DFT results

RbMn2AsSe [I-4m2] by LDA (remark: not the ground state) => mean atomic volume 25.2 Å³ per atom
Mn2SSe [C2/m], +0.8% uniaxial strain along [001] by PBEsol => mean atomic volume 17.2 Å³ per atom
half-Heusler TiNiSb by PBEsol => mean atomic volume 16.9 Å³ per atom; vs observed: volume = 16.87 Å³/atom (diffraction)
ZrWTe8 [P422] by PET-OMat-S (machine-learned potential) => mean atomic volume 30.3 Å³ per atom
ordered Ga1.5Al0.5O3 [Cm], +1% equibiaxial strain in (001) by PBE => mean atomic volume 10.8 Å³ per atom
In6SbAs5 [P3m1], ε_[0001] = -3%, uniaxial by PBE => mean atomic volume 30.1 Å³ per atom
MnHg2TeO6 [P-1] by PBE+U => mean atomic volume 16.5 Å³ per atom
ordered Si0.5Ge0.5 [R3m], -0.5% equibiaxial strain in (0001) by PBE => mean atomic volume 21.9 Å³ per atom
CuPt [P4/mmm] by MEAM (force field) => mean atomic volume 13.5 Å³ per atom
Cu2ZnHfSe4 [I-42m], P = 4 GPa by PBEsol => mean atomic volume 21.3 Å³ per atom
BaTl2 [P6_3/mmc] by MACE-MPA-0 (machine-learned potential) => mean atomic volume 35.4 Å³ per atom
NbWSe4 [P-6m2], -1.2% biaxial strain in the (0001) plane by PBE+D3(BJ) => mean atomic volume 20.1 Å³ per atom